DFT results

| Formula | Symmetry | System | Functional | Remark | Result | experiment |
|---|---|---|---|---|---|---|
| rhombohedral GaInSeTe | R3m | - | r2SCAN+D3(BJ) | - | mean atomic volume 29.8 Å^3/atom | - |
| monoclinic Co₅MgO₆ | Cm | - | PBE | - | average Co-site bond length (4 nearest neighbors) 1.976 angstrom | - |
| cubic I₄Zr | P4̄3m | biaxially strained by -1% in the (001) plane | CHGNet 0.3.0+D3(BJ) (machine-learned potential) | - | mean atomic volume 44.8 Å^3/atom | - |
| Cs₂I₆Sn double perovskite | - | biaxially strained by +1.5% in the (001) plane | PBEsol | - | mean atomic volume 43.3 Å^3/atom | unstrained Cs2I6Sn (Fm-3m): volume 43.67 Å³/atom (293 K, diffraction) |
| monoclinic CN₂NbTa₂ | Cm | - | PBE | - | mean atomic volume 11.8 Å^3/atom | - |
| cubic Mn₂TlV | Fm3̄m | - | r²SCAN | doubtful | Debye temperature from elastic wave velocities 225.9 K | - |
| trigonal GeMg₄O₈Si | P3m1 | - | r²SCAN | - | average electron effective mass 0.44 mₑ | - |
| monoclinic NiRuSi₂ | P2₁ | (100) biaxial strain, ε∥ = +1.6%, ε⊥ = 0 | LDA | without LO-TO splitting | highest optical phonon frequency at Γ 428 cm-1 | - |
| monoclinic ordered Ga₀.₅Al₀.₅As | Cm | biaxially strained by -0.8% in the (100) plane | GFN1-xTB (tight binding) | - | mean atomic volume 22.5 Å^3/atom | - |
| monoclinic P₂Pb₂S₇ | C2 | uniaxially strained by -0.5% along [001] | PBEsol | - | mean atomic volume 23.9 Å^3/atom | - |
| rhombohedral ordered Sc₀.₅Ga₀.₅N | R3̄m | with the lattice vectors of ScAlN₂ | PET-OMat-S (machine-learned potential) | - | lowest Γ-point phonon frequency excluding acoustic modes (imaginary reported as negative) 151.4 cm-1 | - |
| hexagonal BGaNSb | P6̄m2 | pressure: 1 GPa | PBE+D3(BJ) | doubtful | electronic DOS in a window of about ±0.2 eV centered on the Fermi energy 0.065 states/eV per atom | - |
| cubic HfLaLiO₆Ti | F4̄3m | - | r²SCAN | - | mean atomic volume 12.5 Å^3/atom | - |
| tetragonal CaO₆SrTi₂ | P4/mmm | - | PBEsol | without LO-TO splitting | highest optical phonon frequency at Γ 823 cm-1 | - |
| trigonal AuO₂Sb | P3m1 | - | PBE0 | - | calculated direct gap Eg,dir 2.990 eV | - |
| monoclinic CdSSeTe₂Zn₃ | Cm | - | PBE0 | - | calculated energy gap 2.20 eV | - |
| rh-In₂O₃ | - | biaxially strained by +2.4% in the (0001) plane | LAK | - | mean atomic volume 13.5 Å^3/atom | unstrained In2O3 (R-3c): volume 12.61 Å³/atom (diffraction) |
| orthorhombic Ba₂O₆ScTa | Pmm2 | uniaxially strained by +3% along [100] | GW (G0W0@PBE) | - | calculated direct gap Eg,dir 2.755 eV | unstrained Ba2O6ScTa (Fm-3m): band gap 4.66 eV (powder, diffuse reflectance) |
| MoSeTe | P-6m2 | - | LDA | doubtful | average electron effective mass 0.45 mₑ | - |
| ScGaAl2N4 | Cm | at 5 GPa | PBE | - | a-axis length 11.74 angstrom; lattice constant b 3.215 angstrom; c 5.569 angstrom; mass per unit volume 4.031 g/cm3; average nearest-neighbor distance 1.917 angstrom; d_min(Al–first shell) 1.872 angstrom | - |
| monoclinic Al₂AsB₄N₅ | Cm | - | r2SCAN+rVV10 | doubtful: the cells may differ in a second way, such as a distortion that only some of them made, so their differences needn't come from the stated change | mean atomic volume 9.3 Å^3/atom | - |
| monoclinic ordered Ge₀.₅Si₀.₅O₂ | C2 | - | GLLB-SC | doubtful | hole eff. mass (directional harmonic avg.) 5.173 mₑ | - |
| AuGaSeTe | - | two-dimensional structure | PBE | doubtful | electron work function 5.24 eV | - |
| orthorhombic SiZr | Cmmm | - | PBEsol | - | electronic DOS in a window of about ±0.2 eV centered on the Fermi energy 0.461 states/eV per atom; structural energy difference relative to the Pnma form 383.6 meV atom⁻¹ | - |
| orthorhombic GeMnO₄ | Cmmm | biaxially strained by +2% in the (001) plane | PBEsol+U | - | largest atomic spin magnetic moment 2.935 μ_B | - |
| tetragonal PtScSn₂ | P4/mmm | with the lattice vectors of LuPtSn₂ | PBEsol | doubtful | average band velocity magnitude at EF 6.042 10⁵ m/s | - |
| B1 CZr | - | - | TPSS | - | electronic DOS in a window of about ±0.2 eV centered on the Fermi energy 0.151 states/eV per atom; average band velocity magnitude at EF 5.719 10⁵ m/s | - |
| 2H-SiC | P63mc | +2% biaxial strain in the (0001) plane | PBEsol | - | energy difference ΔE with respect to the unstrained lattice 14.78 meV atom⁻¹; mean biaxial stress (tension positive) 11.08 GPa | - |
| monoclinic ordered PtGe₀.₁₂₅Si₀.₈₇₅ | Pm | biaxially strained by -1.2% in the (001) plane | PBE | - | electronic DOS in a window of about ±0.4 eV centered on the Fermi energy 0.256 states/eV per atom; energy difference ΔE with respect to the unstrained lattice 4.043 meV atom⁻¹; mean biaxial stress (tension positive) -3.237 GPa | - |
| zinc-blende GaSb | F4̄3m | - | PBEsol | - | Vickers hardness HV from an empirical formula 4.607 GPa; longitudinal wave velocity of the polycrystalline aggregate 4.052 km s⁻¹; vt (polycrystal) 2.340 km s⁻¹; Debye temperature from elastic wave velocities 253.1 K | Knoop hardness 448 kgf/mm² (single crystal), longitudinal speed of sound 4.3 km/s, transverse speed of sound 2.52 km/s, Debye temperature 266 K (referred to 0 K) |
| orthorhombic AlGa₂Sb₃ | Imm2 | - | GW (G0W0@PBE) | - | calculated energy gap 0.82 eV | - |
| SnO2 | I-42d | - | r²SCAN | - | calculated energy gap 2.96 eV | SnO2 (phase not stated): band gap 3.5 eV (approximate value, undoped n-type) |